hexagonal La-Pt-Ag compound LaPt$_{4}$Ag [P$\bar{6}$m2] by PBEsol (remark: without LO-TO splitting) -> highest Γ-point phonon frequency 228 cm^-1
trigonal lead cadmium tin sulfide (PbCdSnS$_{3}$) [P3m1], biaxially strained by -0.75% in the (0001) plane by HSE06 (remark: without LO-TO splitting) -> highest Γ-point phonon frequency 254 cm^-1
trigonal barium aluminum molybdenum oxide (Ba$_{3}$Al$_{2}$MoO$_{9}$) [P$\bar{3}$m1], at 2 GPa by HSE06 (remark: without LO-TO splitting) -> highest Γ-point phonon frequency 776 cm^-1
rhombohedral ordered Cd$_{0.5}$Zn$_{0.5}$Te [R3m] by PBEsol (remark: without LO-TO splitting) -> highest Γ-point phonon frequency 178 cm^-1
rhombohedral calcium magnesium selenide (CaMgSe$_{2}$) [R$\bar{3}$m] by r2SCAN (remark: without LO-TO splitting) -> highest Γ-point phonon frequency 290 cm^-1
scheelite ZrGeO$_{4}$, biaxially strained by +0.8% in the (100) plane by HSE06 (remark: without LO-TO splitting) -> highest Γ-point phonon frequency 801 cm^-1; vs lab value: unstrained ZrGeO4 (I41/a): highest zone-centre phonon = 802 cm⁻¹ (powder, Raman spectroscopy)
cubic sodium molybdenum aluminum fluoride (NaMoAl$_{2}$F$_{6}$) [Fm$\bar{3}$m], with the lattice vectors of NaMoTl$_{2}$F$_{6}$ by SevenNet-0 (machine-learned potential) (remark: without LO-TO splitting) -> highest Γ-point phonon frequency 486 cm^-1
trigonal WMoNaK$_{3}$O$_{8}$ [P3m1], under uniaxial strain of +0.5% in the [11$\bar{2}$0] direction by HSE06 (remark: without LO-TO splitting) -> highest Γ-point phonon frequency 978 cm^-1
MgRuIrSn [F-43m] by HSE06 (remark: without LO-TO splitting) -> highest Γ-point phonon frequency 312 cm^-1
trigonal lanthanum copper sulfide (LaCuS$_{2}$) [P3m1] by PBEsol (remark: without LO-TO splitting) -> highest Γ-point phonon frequency 326 cm^-1
rhombohedral Hg$_{2}$Mg$_{3}$SSe$_{4}$ [R3m] by r2SCAN (remark: without LO-TO splitting) -> highest Γ-point phonon frequency 358 cm^-1
hexagonal Ti-In-Bi compound Ti$_{6}$InBi [P$\bar{6}$m2] by HISS (remark: without LO-TO splitting) -> highest Γ-point phonon frequency 286 cm^-1
β-WC by r2SCAN (remark: without LO-TO splitting) -> highest Γ-point phonon frequency 382 cm^-1
tetragonal Ag$_{2}$KPO$_{4}$ [I$\bar{4}$2m] by SevenNet-l3i5 (machine-learned potential) (remark: without LO-TO splitting) -> highest Γ-point phonon frequency 903 cm^-1
PbSnSSe [R-3m] by r2SCAN (remark: without LO-TO splitting) -> highest Γ-point phonon frequency 226 cm^-1
Cs5H3F2 [C2/m], +1.2% biaxial strain in the (001) plane by PBEsol (remark: without LO-TO splitting) -> highest Γ-point phonon frequency 645 cm^-1
tetragonal zirconium niobium tin antimonide (ZrNbSn$_{2}$Sb$_{2}$) [P4mm] by PET-OMat-S (machine-learned potential) (remark: without LO-TO splitting) -> highest Γ-point phonon frequency 208 cm^-1
tetragonal Ca-Zn-Al compound Ca$_{4}$ZnAl [P4/mmm] by PBEsol (remark: without LO-TO splitting) -> highest Γ-point phonon frequency 219 cm^-1
trigonal gold aluminum sulfide (AuAlS$_{2}$) [P3m1] by PET-OMat-S+D3(BJ) (machine-learned potential) (remark: without LO-TO splitting) -> highest Γ-point phonon frequency 456 cm^-1
AuCrO2 [P63/mmc] by MACE-MPA-0 (machine-learned potential) (remark: not the ground state; without LO-TO splitting) -> highest Γ-point phonon frequency 563 cm^-1
tetragonal Mn-Fe-Ni compound MnFe$_{2}$Ni$_{3}$ [P4/mmm] by r2SCAN (remark: without LO-TO splitting) -> highest Γ-point phonon frequency 266 cm^-1
KAgSnF6 [P312] by SevenNet-0+D3(BJ) (machine-learned potential) (remark: without LO-TO splitting) -> highest Γ-point phonon frequency 515 cm^-1
hexagonal zinc silicide (Zn$_{3}$Si) [P6$_{3}$/mmc] by PBEsol (remark: without LO-TO splitting) -> highest Γ-point phonon frequency 248 cm^-1
ScAgCuSi [F-43m] by PBEsol (remark: without LO-TO splitting) -> highest Γ-point phonon frequency 248 cm^-1